Computed values

## tetragonal BiMgBaF (P4/nmm), (001)-plane biaxial strain: -2%
DFT (r2SCAN) results
a: 4.573 Å
c-axis length: 10.13 Å
density: 6.106 g/cc
average nearest-neighbour interatomic distance: 2.803 Å
minimum first-shell distance around F: 2.677 Å
longest F bond length in the first coordination shell: 2.677 Å
observed: unstrained BiMgBaF (LaOAgS-type (1111) tetragonal, P4/nmm): a = 4.636, c = 9.86 Å (293 K, powder XRD)

## Co2ZnSi (Cmmm)
DFT (r2SCAN) results
a: 3.821 Å
lattice constant b: 3.824 Å
c-axis length: 5.920 Å
density: 8.116 g/cc
average nearest-neighbour interatomic distance: 2.371 Å
mean bond length at the Si site for 8-fold coordination: 2.323 Å

## TiTaSe (P4/nmm)
r²SCAN+D3(BJ) results
a: 3.343 Å
c-axis length: 9.775 Å
density: 9.355 g/cc
average nearest-neighbour interatomic distance: 2.635 Å
mean bond length at the Se site for 5-fold coordination: 2.614 Å

## trigonal Y2Cs2S3Te (P3m1)
DFT (r2SCAN) results
a: 4.185 Å
c-axis length: 16.59 Å
density: 4.406 g/cc
average nearest-neighbour interatomic distance: 3.008 Å
minimum first-shell distance around Y: 2.791 Å
longest Y bond length in the first coordination shell: 3.051 Å